Simulation summary

Calculations on NaCl-type LaS with PBEsol (remark: without LO-TO splitting) yield a highest Γ-point phonon frequency of 268 cm-1.

With WC, we obtain for the titanium vanadium oxide TiVO4 (space group I-4m2, No. 119) (starting from the F222 structure) (remark: doubtful: it includes the strain energy of another functional's geometry) a ΔE_f of -2.83 eV/atom.

Calculations on the cadmium nickel chloride CdNiCl4 (space group C2/m, No. 12) with LDA yield an electron effective mass m* of 2.58 m₀.

Calculations on Ba2NbSnO6 (space group P4/mmm) with MACE-MPA-0 (machine-learned potential) yield an isotropic shear modulus μ (Hill approximation) of 74.51 GPa, a Young's modulus (Voigt–Reuss–Hill average) of 181.9 GPa, a C11 of 221.6 GPa, a C12 of 58.54 GPa, a C13 of 52.43 GPa and a C33 of 207.0 GPa.

With LDA, we obtain for Ti2N2O (space group Cmc21, No. 36) (ε = +1.5% along [100], all other strain components zero) a computed minimum direct energy gap of 2.131 eV.

With revTPSS, we obtain for alpha′-Ag3In (space group Pm-3m) (+1% biaxial strain in the (110) plane) a volume of 17.9 Å³ per atom. As measured, unstrained Ag3In (Pm-3m) has a volume of 17.79 Å³/atom (diffraction).

Calculations on BC2As (space group Pmm2) with PBEsol yield a density of 4.962 g/cc, a mean nearest-neighbour distance of 1.751 Å, a lattice constant a of 2.930 Å, a b lattice parameter of 2.941 Å, a c of 4.263 Å and an As-site bond length averaged over the 4 nearest neighbours of 1.952 Å.

Calculations on spinel CdLu2Se4 ((110) in-plane biaxial strain of +1%) with PBE yield an electron effective mass m* of 0.13 m₀.

Calculations on LuSi2TaO8 (space group I-4m2, No. 119) with PBEsol yield an electron effective mass m* of 1.67 m₀.

Calculations on ordered Rb0.5Na1.5O (space group P-3m1, No. 164) (cell parameters taken from RbAg3O2) with PBE yield a mean nearest-neighbour distance of 2.381 Å and a Na-site bond length averaged over the 2 nearest neighbours of 2.137 Å.

With MACE-MPA-0 (machine-learned potential), we obtain for the magnesium cadmium zinc oxide MgCdZnO3 (space group P3m1, No. 156) (remark: without LO-TO splitting) a highest Γ-point phonon frequency of 558 cm-1.

With PBEsol, we obtain for the silver selenide Ag2Se (space group Fm-3m, No. 225) ((001) in-plane biaxial strain of +1.2%) a volume of 21.5 Å³ per atom. When unstrained Ag2Se (P212121) is measured, the volume is 19.86 Å³/atom (290 K, diffraction).

Calculations on MoO2Se (space group P4/mmm, No. 123) (at 15 GPa) with revPBE yield a computed band gap of 0.00 eV.

With SCAN, we obtain for WMoN2 (space group P3m1) (P3m1 order with 12% unlike pairs) an electronic density of states near the Fermi level (within about 0.4 eV) of 0.332 states/eV per atom.

With HSE06, we obtain for the manganese oxide MnO2 (space group P42nm, No. 102) a maximum atom-resolved spin moment of 2.536 Bohr magnetons. In experiments on MnO2 (rutile, P42/mnm), the ordered moment is 2.34 μB (for Mn, neutron scattering).

Calculations on the silver cobalt oxide AgCoO2 (space group R-3m, No. 166) (uniaxial strain ε = +0.75% along [0001]) with PBEsol (remark: without LO-TO splitting) yield a highest Γ-point phonon frequency of 616 cm-1.